First-principles data

Task: estimate the r²SCAN result for Al3GaMn [Imma, #74].
Answer: maximum local magnetic moment 2.29 Bohr magnetons, Js 0.00 T, abs(P(EF)) 0.00 % and ferromagnetic stabilization energy relative to the lowest competing magnetic order -52 meV per magnetic atom

Q: What does r²SCAN give for Ag7CmV7MoO8F32 [P1, #1] (remark: the magnetic order is undecided)?
A: The maximum local magnetic moment is 6.36 Bohr magnetons, the Js is 0.16 T and the ferromagnetic stabilization energy relative to the lowest competing magnetic order is 0.0 meV per magnetic atom.

Task: estimate the r²SCAN result for Ba6Mg19In4 [F-43m].
Answer: maximum local magnetic moment 0.03 Bohr magnetons, Js 0.01 T and abs(P(EF)) 0.00 %

Q: What does r²SCAN give for Cd5W2V5Ti2 [P4/mmm, #123]?
A: The maximum local magnetic moment is 0.67 Bohr magnetons, the Js is 0.00 T, the abs(P(EF)) is 0.00 % and the ferromagnetic stabilization energy relative to the lowest competing magnetic order is -5 meV per magnetic atom.

Q: What does r²SCAN give for NiPt [R-3m]?
A: The maximum local magnetic moment is 1.02 Bohr magnetons, the Js is 0.50 T, the abs(P(EF)) is 41 % and the ferromagnetic stabilization energy relative to the lowest competing magnetic order is 115 meV per magnetic atom.
In the lab, Ni0.5Pt0.5 (alloy, Fm-3m) shows an ordered moment of 0.28 μB (for Ni, magnetic diffuse neutron scattering) and a saturation moment per atom of 0.22 μB (average moment per atom).

Q: What does r²SCAN give for Ir3CoW4 [Pmm2, #25]?
A: The maximum local magnetic moment is 1.08 Bohr magnetons, the Js is 0.00 T, the abs(P(EF)) is 0.00 % and the ferromagnetic stabilization energy relative to the lowest competing magnetic order is -14 meV per magnetic atom.

Task: estimate the r²SCAN result for CaGe38TcTe8Se32 [P1, #1] (remark: the magnetic order is undecided).
Answer: maximum local magnetic moment 0.71 Bohr magnetons, Js 0.01 T and ferromagnetic stabilization energy relative to the lowest competing magnetic order 0.0 meV per magnetic atom

Task: estimate the r2SCAN+rVV10 result for RhCd14Na3Te16 [C2, #5].
Answer: maximum local magnetic moment 1.27 Bohr magnetons, Js 0.00 T and ferromagnetic stabilization energy relative to the lowest competing magnetic order -2 meV per magnetic atom